Simulation summary

In the lab, Fe3C (Pnma) shows a volume of 9.68 Å³/atom (180 K, diffraction). r2SCAN gives triiron carbide (#167) a mean atomic volume of 10.2 A^3/atom. r2SCAN+rVV10 gives Sn2S14P4 (#139) a mean atomic volume of 32.4 A^3/atom. r2SCAN predicts that In2MgSrO5 (#55) has a mean atomic volume of 13.0 A^3/atom. r2SCAN+rVV10 gives HgSbSe (#166) a mean atomic volume of 31.6 A^3/atom. r2SCAN+rVV10 predicts that AgInZrTe4 (Cm) has a mean atomic volume of 32.4 A^3/atom. r2SCAN predicts that LuHfCo4 (F-43m) has a mean atomic volume of 14.1 A^3/atom. r2SCAN gives AgBa2C (#2) a mean atomic volume of 35.5 A^3/atom. r2SCAN gives ZnPtO2 (Pm) a mean atomic volume of 12.0 A^3/atom.